First-principles data

With rev-vdW-DF2, we obtain for SbSeBr in P63mc, hexagonal (remark: doubtful) a mean lattice thermal conductivity at 300 K of 1.841 W/(m K), a lattice thermal conductivity across the c axis at 300 K of 2.467 W/(m K), a lattice thermal conductivity along the c axis at 300 K of 0.590 W/(m K) and a mean lattice thermal conductivity at 300 K with a single isotope of each element of 1.850 W/(m K). With PBEsol, we obtain for aluminum gallium antimonide (AlGaSb2) in R3m, rhombohedral (4 + 4 superlattice) a mean lattice thermal conductivity at 300 K of 25.62 W/(m K), a lattice thermal conductivity across the c axis at 300 K of 27.48 W/(m K), a lattice thermal conductivity along the c axis at 300 K of 21.91 W/(m K) and a mean lattice thermal conductivity at 300 K with a single isotope of each element of 26.10 W/(m K). With PET-OMat-S (machine-learned potential), we obtain for anatase-type ZrO2 in I41/amd, tetragonal (+2.4% biaxial strain in the (110) plane) a mean lattice thermal conductivity at 300 K of 11.73 W/(m K), a lattice thermal conductivity across the c axis at 300 K of 13.86 W/(m K), a lattice thermal conductivity along the c axis at 300 K of 7.463 W/(m K) and a mean lattice thermal conductivity at 300 K with a single isotope of each element of 11.82 W/(m K). Experiment gives unstrained ZrO2 (phase not stated) a thermal conductivity of 0.0209 W/(cm K), a thermal conductivity of 0.0195 W/(cm K) (ceramic, 298 K) and a thermal conductivity of 2 W/(m K) (ceramic, stabilised). Calculations on CuBiS2 in Pnma (-2.4% uniaxial strain along [001]) with PET-OMat-S+D3(BJ) (machine-learned potential) yield a mean lattice thermal conductivity at 300 K of 2.788 W/(m K) and a mean lattice thermal conductivity at 300 K with a single isotope of each element of 2.794 W/(m K). As measured, unstrained CuBiS2 (Pnma) has a thermal conductivity of 0.5 W/(m K) (300 K). With r2SCAN, we obtain for aluminum arsenide (AlAs) a mean lattice thermal conductivity at 300 K of 105.8 W/(m K) and a mean lattice thermal conductivity at 300 K with a single isotope of each element of 105.8 W/(m K). As measured, it has a thermal conductivity of 84 W/(m K) (sphalerite, 300 K). With PET-OMAD-S (machine-learned potential), we obtain for RuGa2 intermetallic in Fddd, orthorhombic (+1% biaxial strain in the (100) plane) a mean lattice thermal conductivity at 300 K of 5.689 W/(m K) and a mean lattice thermal conductivity at 300 K with a single isotope of each element of 5.814 W/(m K). In the lab, unstrained RuGa2 (Fddd) shows a thermal conductivity of 7 W/(m K) (polycrystal, 95% dense, 295 K, laser flash). Calculations on Mg3BN3 in P4/mmm (+2.4% uniaxial strain along [001]) with PET-OMat-S (machine-learned potential) yield a mean lattice thermal conductivity at 300 K of 12.87 W/(m K), a lattice thermal conductivity across the c axis at 300 K of 14.98 W/(m K), a lattice thermal conductivity along the c axis at 300 K of 8.630 W/(m K) and a mean lattice thermal conductivity at 300 K with a single isotope of each element of 13.21 W/(m K). With r2SCAN, we obtain for Pb3Ge4 in R-3m (remark: doubtful; metallic, and in good metals electrons carry most of the heat; the lattice part leaves out scattering by electrons, so may be too high) a mean lattice thermal conductivity at 300 K of 6.883 W/(m K), a lattice thermal conductivity across the c axis at 300 K of 7.944 W/(m K), a lattice thermal conductivity along the c axis at 300 K of 4.759 W/(m K) and a mean lattice thermal conductivity at 300 K with a single isotope of each element of 7.027 W/(m K). With PET-OMat-S (machine-learned potential), we obtain for wurtzite CdSe in P63mc (-1% biaxial strain in the (10-10) plane) a mean lattice thermal conductivity at 300 K of 8.272 W/(m K), a lattice thermal conductivity across the c axis at 300 K of 8.177 W/(m K), a lattice thermal conductivity along the c axis at 300 K of 8.461 W/(m K) and a mean lattice thermal conductivity at 300 K with a single isotope of each element of 8.466 W/(m K). Experimentally, CdSe (hexagonal, P63mc) has a thermal conductivity of 6.9 W/(m K) (single crystal, along c, undoped). Experimentally, unstrained CdSe (P63mc) has a thermal conductivity of 9 W/(m K) (300 K, approximate). Experimentally, unstrained CdSe (hexagonal, point group 6mm, P63mc) has a thermal conductivity of 6.2 W/(m K) (single crystal, in the basal plane, 293 K). Calculations on rhombohedral AlLaO3 with r2SCAN yield a mean lattice thermal conductivity at 300 K of 10.31 W/(m K), a lattice thermal conductivity across the c axis at 300 K of 9.632 W/(m K), a lattice thermal conductivity along the c axis at 300 K of 11.66 W/(m K) and a mean lattice thermal conductivity at 300 K with a single isotope of each element of 10.32 W/(m K). Experimentally, it has a thermal conductivity of 0.32 W/(cm K) (single crystal, substrate at superconducting YBCO bolometer operating temperature), a thermal conductivity of 11.5 W/(m K) (295 K, dc heated bar) and a thermal conductivity of 9 W/(m K) (295 K). Calculations on Zn8S7Se in P3m1, trigonal with PET-MAD-S 1.6 (machine-learned potential) yield a mean lattice thermal conductivity at 300 K of 18.79 W/(m K), a lattice thermal conductivity across the c axis at 300 K of 20.63 W/(m K), a lattice thermal conductivity along the c axis at 300 K of 15.13 W/(m K) and a mean lattice thermal conductivity at 300 K with a single isotope of each element of 20.02 W/(m K). With PET-OMat-S (machine-learned potential), we obtain for SnSi7 in I-42m (at 4 GPa) a mean lattice thermal conductivity at 300 K of 37.00 W/(m K), a lattice thermal conductivity across the c axis at 300 K of 39.29 W/(m K), a lattice thermal conductivity along the c axis at 300 K of 32.41 W/(m K) and a mean lattice thermal conductivity at 300 K with a single isotope of each element of 39.96 W/(m K).